DFT results

At the PBEsol+SOC level, Fe₈Ga (No. 139) shows a magnetic moment of 2.06 μB/atom. At the PET-OMat-S+D3(BJ) (machine-learned potential) level, VSbO₅ (No. 129) shows a lowest optical phonon at the zone centre (negative if imaginary) of -82.96 cm⁻¹. At the optB88-vdW level, Mg2Pd3Zn (P4/mmm) shows a formation energy of -0.69 eV/atom. According to PBEsol, Au₃Cu₅ (No. 65) (biaxial ε_∥ = -1.2%, (001) plane) (remark: without LO-TO splitting) has a highest zone-center phonon of 220 cm-1. At the PBEsol level, PbSiS₄ (No. 82) shows an electron effective mass of 0.58 m_e. At the optPBE-vdW level, Ti₂CuGe (No. 123) (biaxial ε_∥ = +1%, (001) plane) (remark: without LO-TO splitting) shows a highest zone-center phonon of 301 cm-1. According to LDA, VWS₃Se (No. 156) has a density of states within about 0.2 eV of the Fermi level of 0.498 states/eV per atom, a spin polarisation near the Fermi level of -5.07 % and a largest spin moment on one atom of 0.248 μB. At the rVV10+U level, ErPtP (No. 216) shows a lowest optical phonon at the zone centre (negative if imaginary) of 114.4 cm⁻¹. According to rVV10, HfMoSe₃Te (No. 156) has a bulk modulus of 37 GPa. At the optB88-vdW level, FePb2 (P42/mnm) (remark: not the ground state) shows a magnetic moment of 0.58 μB/atom. According to r2SCAN, ScNiRh₂B₂ (No. 66) (remark: doubtful: the cell and its end members may not have kept one structure) has an energy of mixing from ScRh3B2 and ScNi3B2 in the P6/mmm structure of 7.597 meV/atom. At the HSE06 level, In4N2PSb (P3m1) shows a formation energy of 0.19 eV/atom. At the r²SCAN+rVV10 level, MnCo2Ge (Fm-3m) shows a volume of 11.4 Å³/atom. At the r2SCAN level, AgAlTe₂ (No. 31) (biaxial ε_∥ = +1.6%, (100) plane) (remark: without LO-TO splitting) shows a highest zone-center phonon of 353 cm-1. At the PBEsol level, PbBi₂SnO₆ (No. 146) (remark: without LO-TO splitting) shows a highest zone-center phonon of 545 cm-1. According to PBEsol, TaFe₃Ni₂ (No. 42) has a bulk modulus of 207 GPa. At the HSE06 level, TaVNi₆ (No. 65) shows a formation energy of -0.21 eV/atom. At the MS-B86bl level, Hf₂ZnN (No. 166) (biaxial ε_∥ = -1.2%, (0001) plane) (remark: doubtful) shows a mean Fermi velocity of 4.526 10⁵ m/s. According to PET-MAD-S 1.6 (machine-learned potential), SiSe₂ (No. 122) has a volume of 26.1 Å³/atom. Experimentally, SiSe2 (Ibam) has a volume of 28.25 Å³/atom (diffraction). According to PBEsol, CsRbLi₂I₄ (No. 44) (remark: without LO-TO splitting) has a highest zone-center phonon of 328 cm-1. According to optB88-vdW, InSn (No. 123) (under uniaxial strain of +2% in the [100] direction) (remark: doubtful: the k-mesh, or the interpolation on it, may be too coarse) has a volume of 28.2 Å³/atom. According to r2SCAN, Ba₂Ag₂O₃ (No. 12) has a formation energy of -1.66 eV/atom. At the HSE06 level, Al2GaB2P5 (Cm) (+4.5% uniaxial strain along [010]) shows a lattice constant a of 18.98 Å, a lattice constant b of 3.721 Å, a lattice constant c of 4.991 Å, a density of 2.930 g/cm³, a mean distance to the nearest neighbour of 2.123 Å and a shortest distance from Ga to its first shell of neighbours of 2.329 Å. At the PBEsol level, K₄SnPbSe₂Te₂ (No. 6) shows a bulk modulus of 14 GPa.